DFT results

crystal & space group & case & theory & remark & result & observed \\
\hline
TiC2O6 & C222, no. 21 & - & PBEsol & - & volume per atom 11.4 Å3/atom & - \\
MnFePtNi & Pmmm, no. 47 & [100], [010] shear strain component = +4.5% & PBEsol & - & mean nearest-neighbor separation 2.527 Å; shortest Ni–X distance (X in the first shell) 2.527 Å; longest Ni bond length in the first coordination shell 2.643 Å & - \\
TiTaSe4 & P-3m1, no. 164 & - & rev-vdW-DF2 & - & E_form -0.97 eV per atom & - \\
Y2Sc5GaN8 & P4/mmm & - & PET-OMat-S (machine-learned potential) & - & E_form -1.60 eV per atom & - \\
zinc blende GaP & - & uniaxially strained by +2% along [110], zero transverse strain & GFN1-xTB (tight binding) & without LO-TO splitting & highest phonon wavenumber at q = 0 (without LO–TO splitting) 295 cm⁻¹ & unstrained GaP (F-43m): highest zone-centre phonon = 366 cm⁻¹ (300 K, infrared reflectivity) \\
Li3Co4SbO8 & C2/m & - & PBE+U & - & highest spin moment of any atom 2.690 Bohr magnetons & - \\
Li2MgPb & P6_3/mmc, no. 194 & under biaxial strain of +2.4% in the (10-10) plane & r2SCAN & - & volume per atom 23.6 Å3/atom & unstrained Li2MgPb (Fm-3m): volume = 19.49 Å³/atom (diffraction) \\
Ba2ZrTiO6 & Fm-3m & at 5 GPa & rigid-ion Morse (force field) & - & volume per atom 13.3 Å3/atom & - \\
Nb10FeBi4Sb & I422 & - & PBE & - & E_form 0.09 eV per atom & - \\
KScPb2Se6 & Amm2, no. 38 & - & PBEsol & - & electronic density of states near the Fermi level (within about 0.2 eV) 0.196 states/eV per atom & - \\
rutile TiO2 & P4_2/mnm, no. 136 & +1% strain applied along the [001] axis & Buckingham (force field) & - & E_strained − E_unstrained 1.139 meV/atom; uniaxial stress (+ tensile, − compressive) 3.599 GPa & - \\
K3As & P6_3/mmc, no. 194 & lattice fixed to that of K3P & LDA & - & C44 7.29 GPa; νH 0.300; longitudinal wave speed cL in a polycrystal 3.877 km s⁻¹; polycrystalline shear wave velocity 2.071 km s⁻¹; elastic Debye temperature θD 217.6 K & - \\
Cd2SiO4 & I4/mmm, no. 139 & - & r2SCAN & doubtful: it includes the strain energy of another functional's geometry & E_form -1.76 eV per atom & - \\
ZrHfS4 & P-4m2, no. 115 & - & optB88-vdW & doubtful: it includes the strain energy of another functional's geometry & E_form -1.71 eV per atom & - \\
CoSi2 & P-3m1, no. 164 & - & PBE & - & E_form -0.16 eV per atom & CoSi2 (Fm-3m): formation enthalpy = -24.6 kcal/mol (298 K) \\
TaSbO5 & Pm, no. 6 & +1.2% strain applied along the [010] axis & PBE & - & longest Sb bond length in the first coordination shell 2.136 Å; mean strain normal to the load axis -0.055 % & - \\
NbS2 & - & sheet & PBE & - & work function 6.06 eV & - \\
Hf6Co7Zn16 & Fm-3m, no. 225 & - & PBE & - & highest spin moment of any atom 0.710 Bohr magnetons & - \\
C15 TaV2 & - & uniaxially strained by +1.5% along [001], zero transverse strain & PBE & - & mean nearest-neighbor separation 2.672 Å; shortest Ta–X distance (X in the first shell) 2.965 Å; longest Ta bond length in the first coordination shell 3.108 Å & - \\
Hg2PbP2 & Cmcm & - & PBEsol & doubtful & electronic density of states near the Fermi level (within about 0.2 eV) 0.292 states/eV per atom & - \\
InAlBi2 & P3m1 & on the lattice of InAlSb2 & HSE06 & - & computed band gap 0.00 eV & - \\
MnFe2Pt & Pmm2 & - & PBE & - & E_form -0.05 eV per atom & - \\
SnSi4Ge5 & Cm, no. 8 & - & SevenNet-0 (machine-learned potential) & - & E_form 0.01 eV per atom & - \\
NbReSe4 & P-6m2, no. 187 & - & PBE+D3(BJ) & - & electronic density of states near the Fermi level (within about 0.2 eV) 0.787 states/eV per atom & - \\
CuAu-ordered GaAlN2 & - & - & PBEsol & - & E_form -1.04 eV per atom & - \\
La2YLuO6 & Pm, no. 6 & +1.5% strain applied along the [100] axis & PBE & - & longest Lu bond length in the first coordination shell 2.381 Å; mean strain normal to the load axis -0.366 % & - \\
PbO & - & sheet, uniaxial Δa/a0 = +2%, with a the shortest lattice vector & PBEsol & doubtful & lowest optical-branch frequency at the BZ center (negative for an imaginary mode) 28.49 cm⁻¹ & - \\
HfCoNiSi2 & I-4m2, no. 119 & [001], [110] shear strain component = +3.6% & PBE & - & magnetic moment 0.15 μB/atom & - \\
AgInAsCl & P3m1, no. 156 & under biaxial strain of +1% in the (0001) plane & r2SCAN & - & E_strained − E_unstrained 1.407 meV/atom; mean in-plane stress σ∥ (positive = tensile) 0.796 GPa & - \\
Bi2Te3 & R-3m, no. 166 & under biaxial strain of +1% in the (0001) plane & GFN1-xTB (tight binding) & - & E_strained − E_unstrained 0.819 meV/atom; mean in-plane stress σ∥ (positive = tensile) 0.423 GPa & - \\
Ni3Fe & C2/m, no. 12 & under biaxial strain of +1% in the (001) plane & EAM (force field) & - & volume per atom 11.2 Å3/atom & unstrained Ni3Fe (Pm-3m): volume = 11.14 Å³/atom (diffraction) \\
AlTa & P3m1, no. 156 & lattice fixed to that of AlW & r2SCAN & - & electronic density of states near the Fermi level (within about 0.2 eV) 0.639 states/eV per atom & - \\